First-principles data

TaNbWC3 in P-6
functional: GGA-PBE
V/N: 11.8 Å³/atom

Ba2ZrTiO6 in Pmm2, ε_[100] = +0.8%, uniaxial
functional: PET-OMat-S (machine-learned potential)
V/N: 14.4 Å³/atom

PdMoS4 in Imma
functional: PET-MAD-S 1.6 (machine-learned potential)
V/N: 19.2 Å³/atom

silicon(IV) oxide in I-4m2, biaxially strained by -0.75% in the (100) plane
functional: PET-OMat-S+D3(BJ) (machine-learned potential)
V/N: 21.0 Å³/atom
lab value: unstrained SiO2 (P3221): volume 12.56 Å³/atom (diffraction)

MnFeGa4O8 in F-43m, ε_[110] = -2.4%, uniaxial
functional: GGA-PBEsol
remark: not the ground state
V/N: 10.5 Å³/atom

InGa2P3 in C222
functional: GGA-PBEsol
V/N: 21.8 Å³/atom

rock-salt lithium hydride, ε_[110] = +1.5%, uniaxial
functional: r²SCAN
V/N: 8.1 Å³/atom
lab value: unstrained LiH (Fm-3m): volume 8.16 Å³/atom (diffraction)

magnesium metasilicate in R3c, biaxially strained by +2.4% in the (0001) plane
functional: rigid-ion Morse (force field)
V/N: 9.2 Å³/atom
lab value: unstrained MgSiO3 (Pbca): volume 10.39 Å³/atom (diffraction)

Sn3GeSe4 in Pm, -0.5% biaxial strain in the (001) plane
functional: r2SCAN+rVV10
V/N: 26.1 Å³/atom

Sc2AlN3 in I4/mmm, ε_[110] = +2%, uniaxial
functional: SevenNet-0+D3(BJ) (machine-learned potential)
V/N: 10.4 Å³/atom

NaLi2CuO2 in I4mm, biaxially strained by -3% in the (001) plane
functional: SevenNet-l3i5 (machine-learned potential)
V/N: 11.7 Å³/atom

InAlO3 in R32
functional: GGA-PBEsol
V/N: 10.5 Å³/atom